Formula & Space group & expt. & Functional & Heat of formation [eV atom⁻¹] \\
\hline
LiHf2Te3 & P63/mmc & - & r2SCAN+rVV10 & -0.9 \\
PdIn$_2$ & Fm$\bar{3}$m, No. 225 & - & r²SCAN & -0.5 \\
MgAs$_4$ & P4$_1$2$_1$2, No. 92 & formation enthalpy -126 kJ/mol (298 K) & r²SCAN & -0.3 \\
Cu2SiSe3 & Cc & - & r²SCAN & -0.4 \\
NaLiB$_2$C$_2$ & P$\bar{3}$m1, No. 164 & - & r²SCAN & -0.3 \\
PrOs$_4$B$_4$ & P4$_2$/n, No. 86 & - & r²SCAN & -0.4 \\
CaLaRh$_2$Ge$_2$ & Pmma, No. 51 & - & r²SCAN & -0.9 \\
orthorhombic lead hafnate & Pbam, No. 55 & - & r²SCAN & -2.8 \\
Hf$_2$Nb$_3$Ge$_4$ & Pnma, No. 62 & - & r²SCAN & -0.7 \\
Hg$_2$CdZnS$_4$ & R3m, No. 160 & - & r2SCAN+rVV10 & -0.5 \\
monoclinic Cu2 Ge1 S4 Zr1 & Pm & - & r²SCAN & -0.8 \\
Cu4ZrS4 & I-42m & - & r2SCAN+rVV10 & -0.7 \\
CsZrTe$_2$ & R$\bar{3}$m, No. 166 & - & r2SCAN+rVV10 & -1.2 \\
Ru$_4$AlSi$_3$ & R3, No. 146 & - & r²SCAN & -0.7 \\
Cs2YbI4 & I4/mmm & - & r2SCAN+rVV10 & -1.8 \\
Sc$_3$TiGeAs$_3$ & Pm$\bar{3}$m, No. 221 & - & r2SCAN+rVV10 & -1.2 \\
Re$_{47}$Pb & P$\bar{6}$2m, No. 189 & - & r²SCAN & 0.1 \\
Co5Ni3Si4 & Pm & - & PBEsol & -0.6 \\
Ca$_3$Mg$_4$Si$_4$ & Immm, No. 71 & - & PBEsol & -0.4 \\
pyrochlore lanthanum hafnate & Fd$\bar{3}$m, No. 227 & - & r2SCAN+rVV10 & -3.9 \\
MgSnI4 & P-31m & - & r2SCAN+rVV10 & -0.9 \\
rhombohedral yttrium oxychloride & - & YOCl (P4/nmm): formation enthalpy -1005 kJ/mol (powder, 298 K, solution calorimetry in 4 N HCl) & r²SCAN & -3.4 \\
Si$_7$P$_6$S$_2$ & P2/m, No. 10 & - & r²SCAN & -0.3 \\
Rb$_2$NaVO$_4$ & P2$_1$/m, No. 11 & - & r²SCAN & -2.4 \\
CsRh$_2$Sb$_2$ & I4/mmm, No. 139 & - & r2SCAN+rVV10 & -0.6 \\
BeInF5 & C2/c & - & r2SCAN+rVV10 & -3.1 \\
Pr$_2$Co$_2$B$_2$Cl & I4/mmm, No. 139 & - & r²SCAN & -0.8 \\
Bi2HgS4 & C2/m & - & r2SCAN+rVV10 & -0.4 \\
half-Heusler HfNiSn & F-43m & - & r²SCAN & -0.7 \\
La$_2$AsTe & P4/mmm, No. 123 & - & PBE & -1.6 \\
NdNiGe & Pnma, No. 62 & - & r²SCAN & -0.7 \\
ThGeS & I4/mmm, No. 139 & - & r2SCAN+rVV10 & -1.6 \\